1. Al2Zr (space group Fd-3m): r2SCAN meta-GGA formation energy -0.60 eV per atom; vs expt.: Al2Zr (C14 Laves, MgZn2 type (hP12), P63/mmc): formation enthalpy = -168.9 kJ/mol (298 K, solution calorimetry in liquid Al)
2. Ba2NaAsTe (space group P4/nmm): r2SCAN+rVV10 formation energy -1.44 eV per atom
3. BaSrI3 (space group Cmc21): r2SCAN+rVV10 formation energy -1.81 eV per atom
4. Na3AsS4 (space group P-42_1c): r2SCAN meta-GGA formation energy -0.93 eV per atom
5. CuYBaTe3 (space group Cmcm): HSEsol formation energy -1.50 eV per atom
6. Th2IrN2 (space group I4/mmm): r2SCAN meta-GGA formation energy -1.11 eV per atom
7. Cr2Ag7F9 (space group P-3): r2SCAN meta-GGA formation energy -1.73 eV per atom
8. BF3 (space group P2_12_12_1): r2SCAN+D4 formation energy -3.00 eV per atom
9. AgCO3 (space group Pmn2_1): rev-vdW-DF2 formation energy -0.84 eV per atom
10. SrSiOTeSe (space group P2_12_12_1): HSE06+D3 formation energy -1.86 eV per atom
11. KB2H7 (space group Imm2): DFT (PBE) formation energy -0.24 eV per atom
12. SeO2Cl2 (space group P2_1/c): r2SCAN+D4 formation energy -0.39 eV per atom
13. BaHfSe3 (space group Pnma): r2SCAN+rVV10 formation energy -1.94 eV per atom
14. Be10Mo2C7 (space group R-3m): r2SCAN meta-GGA formation energy -0.24 eV per atom
15. AlPtLaO (space group P4/nmm): DFT (PBE) formation energy -1.98 eV per atom
16. BePt2La (space group P6_222): r2SCAN meta-GGA formation energy -1.02 eV per atom
17. SnAgMg (space group R-3m): r2SCAN meta-GGA formation energy -0.04 eV per atom
18. TiSI (space group Pmmn): r2SCAN+rVV10 formation energy -1.32 eV per atom
19. Cu2CsBr3 (space group Cmcm): r2SCAN+rVV10 formation energy -0.90 eV per atom
20. Th3MnSb2N3 (space group P4/nmm): r2SCAN meta-GGA formation energy -1.53 eV per atom
21. Cu2MgLa2 (space group P4/mbm): r2SCAN meta-GGA formation energy -0.18 eV per atom
22. ZnPd3Ni (space group Cmmm): r2SCAN meta-GGA formation energy -0.23 eV per atom
23. InCuF6 (space group P312): r2SCAN meta-GGA formation energy -2.21 eV per atom
24. RbCs4Br5 (space group Immm): HSEsol formation energy -1.92 eV per atom